DFT results

Co6Fe6Mn5Y2 (R-3m) / DFT-PBE / unit-cell edge length a: 8.312 Å / unit-cell edge length c: 12.19 Å
Ag4CdSb2 (R-3m) / PET-MAD-S 1.6 (machine-learned potential) / elastic stiffness coefficient c11: 81.74 GPa / elastic stiffness coefficient c12: 87.41 GPa / elastic stiffness coefficient c13: 43.55 GPa / elastic stiffness coefficient c33: 64.12 GPa / elastic stiffness coefficient c44: 2.73 GPa
15R-ZnS (R3m) / Stillinger-Weber (force field) / volume: 19.8 Å^3/atom [expt.: volume 19.85 Å³/atom (15-layer polytype, diffraction)]
HfSiN2O (Cc) / rev-vdW-DF2 (remark: doubtful: it includes the strain energy of another functional's geometry) / ΔEf: -1.95 eV per atom
AuBr, sheet, -1% biaxial strain in its plane / PBE0@PBE / CBM depth below vacuum: 2.62 eV
Fe5Ca2B4 (Fmmm) / DFT-PBE / ΔEf: -0.23 eV per atom
Ga2In2PAs3 (R3m) / DFT (LDA) / ΔEf: -0.25 eV per atom
brownmillerite Sr2In2O5 (Ima2) / DFT-PBEsol / volume: 15.4 Å^3/atom [expt.: volume 15.46 Å³/atom (diffraction)]
15R-silicon carbide, -0.75% biaxial strain parallel to (0001) / Tersoff (force field) / total energy per atom referenced to zero strain: 2.204 meV/atom / average in-plane stress (tensile positive): -4.591 GPa
HgCdS2 (P-4m2), keeping the CdHgSe2 lattice / PET-OMat-S (machine-learned potential) / polycrystalline shear modulus in the Voigt-Reuss-Hill approximation: 15.20 GPa / aggregate Young's modulus Y (VRH): 37.81 GPa / elastic stiffness coefficient c11: 49.05 GPa / elastic stiffness coefficient c12: 6.85 GPa / elastic stiffness coefficient c13: 17.89 GPa / elastic stiffness coefficient c33: 38.19 GPa
ZB indium phosphide, under biaxial strain of +2% in the (001) plane, other dimensions fixed / DFT-PBE / total energy per atom referenced to zero strain: 8.346 meV/atom / average in-plane stress (tensile positive): 2.427 GPa
Bi2ScAlO6 (C2/m) / MACE-MPA-0 (machine-learned potential) / lowest zone-center optical phonon frequency (negative if imaginary): -217.3 cm⁻¹
Ru6MoW (P-6m2), +1% biaxial strain parallel to (0001) / DFT-PBEsol / lattice strain Δd/d0 of the (0001) planes: -0.613 %
Al3Ga2InAs6 (Cm), -1% biaxial strain parallel to (001) / DFT-PBEsol / unit-cell edge length a: 20.92 Å / lattice constant b: 4.028 Å / unit-cell edge length c: 7.063 Å / calculated density: 4.635 g/cm3 / mean NN distance: 2.458 Å / shortest bond length from Ga to its first coordination sphere: 2.444 Å
CdPbSSe (P3m1), keeping the PbZnSSe lattice / GLLB-SC / electron effective mass: 0.14 m₀
Ge2SSe (Pmn21), at a pressure of 1.5 GPa / rVV10 / volume: 22.5 Å^3/atom